Simulation summary

Crystal; Space group; Case; experimental value; Functional; Remark; Result
Al3GaP4; Amm2, #38; -; -; r²SCAN; -; "density 2.653 g/cm³; mean distance to the closest neighbouring atom 2.352 Å; cell parameter a 3.888 Å; lattice parameter b 9.379 Å; lattice constant c 9.425 Å; mean nearest-neighbour (NN) distance of aluminum for a coordination number of 4 2.370 Å"
ZrNi2P2; I4/mmm; -; -; MS-B86bl; -; atomic volume 12.9 Å³ per atom
InB3P3As; P3m1, #156; -; -; HSE; -; calculated energy band gap 0.00 eV
CuInS2; P3m1, #156; -; CuInS2 (I-42d): highest zone-centre phonon 328 cm⁻¹ (infrared spectroscopy); r²SCAN; without LO-TO splitting; highest optical phonon frequency at Γ 339 cm⁻¹
TaNb3Co4Ge4; P-43m, #215; -; -; LDA; -; static dielectric constant 31.9
TiCu4Al; Cmmm, #65; -; -; MS-PBEl; -; D(E) averaged from about 0.2 eV below to about 0.2 eV above EF 0.280 states/eV per atom
CdZnSn2As4; I-4, #82; at 4.5 GPa; -; r²SCAN; -; lowest zone-center optical phonon frequency (negative if imaginary) 45.08 cm⁻¹
RuPdO4; Cmmm, #65; -; -; GGA-PBEsol; -; calculated energy band gap 0.00 eV